DFT results

Compound & Space group & Case & Functional & Remark & Result & observed \\
\hline
orthorhombic germanium monosulfide & Pnma, #62 & +1.8% shear strain between [010] and [001] & rev-vdW-DF2 & - & directionally averaged hole effective mass (harmonic mean) 0.436 m_e; median photon energy hν for optical transitions 3.650 eV; total energy per atom referenced to zero strain 0.935 meV/atom; shearing stress (τ) 0.792 GPa & unstrained GeS (orthorhombic layered, Pnma): hole mass = 2.44 m_e (along c, 77 K, ARPES) \\
Al$_{5}$Co$_{4}$Ru & Cmmm, #65 & -2.4% biaxial strain in the (001) plane & DFT (r2SCAN) & - & unit-cell parameter a 3.933 Å; unit-cell edge length b 19.66 Å; length of lattice vector c 2.936 Å; mass density 6.899 g/cm3; average nearest-neighbor distance ⟨d$_{NN}$⟩ 2.423 Å; d$_{min}$(Ru–first shell) 2.454 Å & - \\
Ge$_{3}$Ta$_{5}$Ti & R3, #146 & - & hybrid DFT (HSE06) & - & computed energy band gap 0.0 eV & - \\
PbPd$_{3}$ & Pm$\bar{3}$m, #221 & - & RPA@r2SCAN & - & formation enthalpy -0.3 eV/atom & formation enthalpy = -118.4 kJ/mol, or -0.3068 eV/atom (high-temperature direct synthesis calorimetry) \\
elpasolite CrCs$_{2}$F$_{6}$K & - & - & DFT (r2SCAN) & - & net magnetic moment μ 0.3 μB per atom & - \\
As$_{2}$Li$_{2}$Th & P$\bar{3}$m1, #164 & - & DFT-PBEsol & - & elastic stiffness coefficient c$_{13}$ 32.37 GPa; elastic stiffness coefficient c$_{33}$ 89.96 GPa; elastic stiffness coefficient c$_{44}$ 31.46 GPa; Poisson's ratio ν$_{H}$ in the Hill approximation 0.235; v$_{L}$ (polycrystal) 4.128 km/s; polycrystalline shear wave velocity 2.429 km/s & - \\
Cd2AuGaSe4 & I-42m & - & DFT (r2SCAN) & - & mass density 6.284 g/cm3; average nearest-neighbor distance ⟨d$_{NN}$⟩ 2.509 Å; unit-cell parameter a 6.031 Å; length of lattice vector c 11.73 Å; average Cd-site bond length (4 nearest neighbors) 2.653 Å & - \\
y-yttrium disilicate & - & -1% biaxial strain in the (010) plane & DFT (r2SCAN) & - & longest O bond length in the first coordination shell 1.675 Å; out-of-plane strain normal to (010) 0.817 % & - \\
BeMg$_{2}$Se$_{4}$Sn & C2/m, #12 & - & r2SCANh & - & computed energy band gap 0.9 eV & - \\
SrCaIr2Al6 & Amm2 & - & M11-L & - & electronic DOS in a window of about ±0.2 eV centered on the Fermi energy 0.530 states/eV per atom & - \\
CoCl$_{2}$ (cobalt chloride) & Fm$\bar{3}$m, #225 & - & r2SCAN+rVV10 & not the ground state & mass density 3.844 g/cm3; average nearest-neighbor distance ⟨d$_{NN}$⟩ 2.631 Å; unit-cell parameter a 6.076 Å; shortest distance between cobalt and a neighbouring atom 2.631 Å & CoCl2 (hexagonal, R-3m): density = 3.36 g/cm³ (298 K) \\
NaAgSe & Cmme & on the lattice of NaAgS & DFT-PBEsol & doubtful & directionally averaged hole effective mass (harmonic mean) 0.841 m_e & - \\
WGe$_{2}$ (tungsten digermanide) & P6$_{2}$22, #180 & - & PET-OMAD-S (machine-learned potential) & - & cell volume per atom 15 Å^3/atom & - \\
C$_{6}$H$_{9}$FO$_{4}$ & P2$_{1}$2$_{1}$2$_{1}$, #19 & at 2 GPa & HSE06+D3(BJ) & - & computed energy band gap 6.0 eV & - \\
Ni2MoS2Se4 & P3m1 & - & rVV10 & without LO-TO splitting & highest optical phonon frequency at Γ 417 cm^-1 & - \\
AlCrF$_{6}$ & P4/mmm, #123 & P4/mmm order with 33% unlike pairs & hybrid DFT (HSE06) & - & computed energy band gap 4.0 eV & - \\